When cadmium cyanamide [I-42d] (biaxial ε∥ = -1.5%, (100) plane) is calculated with HSE, the V/N is 17 Å³/atom. As measured, unstrained CdCN2 (R-3m) has a volume of 13.10 Å³/atom (diffraction).
We ran optB88-vdW on SrSnSeTe [Pmm2] and found that its V/N is 33 Å³/atom.
When YRuZnSi2 [I-4m2] is calculated with GGA-PBEsol, the V/N is 16 Å³/atom.
When Sc2GeSb2Te7 [P-3m1] (biaxial ε∥ = +1%, (0001) plane) is calculated with LDA, the V/N is 29 Å³/atom.
We ran LDA on Zr6Ga2Al [P-62m] and found that its V/N is 20 Å³/atom.
When Ca2Ir2ZnSi [P4mm] is calculated with LDA, the V/N is 19 Å³/atom.
We ran PET-OMat-S (machine-learned potential) on Ir2RhNi [I-4m2] and found that its V/N is 14 Å³/atom.
We ran GGA-PBEsol on K3Sc3Se2STe3 [Cm] and found that its V/N is 28 Å³/atom.
We ran HSE06+D3(BJ) on 3R-tantalum diselenide (at p = 6 GPa) and found that its V/N is 19 Å³/atom. When TaSe2 (P63/mmc) at ambient pressure is measured, the volume is 21.75 Å³/atom (diffraction).
We ran MACE-MPA-0 (machine-learned potential) on RbNaMgO2 [C2/c] (at 15 GPa) and found that its V/N is 14 Å³/atom.
We ran PBEsol+D3 on Na2Se [Fdd2] and found that its V/N is 24 Å³/atom. In experiments on Na2Se (Fm-3m), the volume is 26.31 Å³/atom (diffraction).
We ran r2SCAN+D3(BJ) on Al2In2PAsSb2 [Fmm2] (under uniaxial strain of +2% in the [100] direction) and found that its V/N is 28 Å³/atom.
When InGeTe [R-3m] is calculated with rVV10, the V/N is 33 Å³/atom.
We ran GGA-PBEsol on CoNi3Cu2In2 [Fmmm] and found that its V/N is 13 Å³/atom.
We ran r2SCAN+SOC on Mg2Cd3S4Se [R3m] and found that its V/N is 25 Å³/atom.
When CaMn2O8 [P-3m1] is calculated with rVV10, the V/N is 15 Å³/atom.